Task: estimate the r2SCAN result for Y2Fe5Ni3B2 [P6mm].
Answer: volume per atom 12.9 Å^3/atom

Q: What does r²SCAN+rVV10 give for In3LiAs2S2 [P-4m2]?
A: The volume per atom is 25.1 Å^3/atom.

Q: What does r2SCAN give for Ca5Si2N6 [C2/m]?
A: The volume per atom is 14.1 Å^3/atom.
In experiments on it, the volume is 14.34 Å³/atom (293 K, diffraction).

Task: estimate the HSE06 result for ZrNa2TeO6 [R-3].
Answer: volume per atom 12.0 Å^3/atom

Q: What does r²SCAN+rVV10 give for K2ZnTe2 [P-4m2]?
A: The volume per atom is 32.5 Å^3/atom.

Task: estimate the r2SCAN result for Be15Co8Hf6 [Fm-3m].
Answer: volume per atom 11.2 Å^3/atom

Q: What does PBEsol give for ZrNb2C2 [C2/c]?
A: The volume per atom is 13.6 Å^3/atom.

Q: What does r2SCAN give for AlReFe2 [Fm-3m]?
A: The volume per atom is 12.8 Å^3/atom.

Task: estimate the r2SCAN result for Ba2Sb2O7 [Imma].
Answer: volume per atom 14.8 Å^3/atom

Task: estimate the r²SCAN+rVV10 result for NbSbTe [C2/m].
Answer: volume per atom 23.9 Å^3/atom

Q: What does r²SCAN+rVV10 give for HAsO3 [P-1]?
A: The volume per atom is 10.7 Å^3/atom.

Q: What does r2SCAN give for EuGe3 [P6_3/mmc]?
A: The volume per atom is 21.7 Å^3/atom.

Q: What does r2SCAN give for cuprite copper(I) oxide?
A: The volume per atom is 12.8 Å^3/atom.
Measurements on it find a volume of 12.96 Å³/atom (diffraction).

Q: What does r2SCAN give for ScB3O6 [Ibam]?
A: The volume per atom is 8.9 Å^3/atom.

Task: estimate the r²SCAN+rVV10 result for In2Te [Pnma].
Answer: volume per atom 32.2 Å^3/atom

Q: What does r²SCAN+rVV10 give for SnHgCu2Te2S2 [C2]?
A: The volume per atom is 25.1 Å^3/atom.

Task: estimate the r2SCAN result for Mg3CuO4 [Pm-3m].
Answer: volume per atom 9.2 Å^3/atom

Q: What does r²SCAN+rVV10 give for Al2CS [R-3m]?
A: The volume per atom is 15.5 Å^3/atom.

Task: estimate the HSE06 result for V3CaO8 [C2/m].
Answer: volume per atom 13.4 Å^3/atom

Q: What does r2SCAN give for ScYSi [I4/mmm]?
A: The volume per atom is 22.9 Å^3/atom.

Q: What does r²SCAN+rVV10 give for CdK4As2 [R-3m]?
A: The volume per atom is 37.6 Å^3/atom.
In experiments on CdK4As2 (R-3m), the volume is 38.42 Å³/atom (diffraction).

Task: estimate the r2SCAN result for AlMnHf [Amm2].
Answer: volume per atom 16.5 Å^3/atom

Q: What does r²SCAN+U give for FeO [C2/c]?
A: The volume per atom is 10.3 Å^3/atom.
Measurements on FeO (R-3m) find a volume of 10.05 Å³/atom (10 K, diffraction).

Q: What does r2SCAN give for Li3RhH4 [Cmcm]?
A: The volume per atom is 9.2 Å^3/atom.

Task: estimate the HSE06 result for manganese orthotellurate [R-3].
Answer: volume per atom 12.1 Å^3/atom
When Mn3TeO6 (R-3) is measured, the volume is 12.11 Å³/atom (293 K, diffraction).

Q: What does HSE06 give for VHfO4 [P2/c]?
A: The volume per atom is 10.2 Å^3/atom.

Q: What does r2SCAN give for Mn3NiY4O12 [P-1]?
A: The volume per atom is 11.0 Å^3/atom.

Q: What does r2SCAN give for Sr2CaP2O8 [R-3m]?
A: The volume per atom is 12.4 Å^3/atom.

Task: estimate the r2SCAN result for Rh4YSr [F-43m].
Answer: volume per atom 18.2 Å^3/atom

Q: What does r2SCAN give for half-Heusler RuVSb?
A: The volume per atom is 18.1 Å^3/atom.

Task: estimate the r2SCAN result for ZnNiDy [Pnma].
Answer: volume per atom 17.3 Å^3/atom

Task: estimate the r2SCAN result for Ni2MnMg3 [Fd-3m].
Answer: volume per atom 15.7 Å^3/atom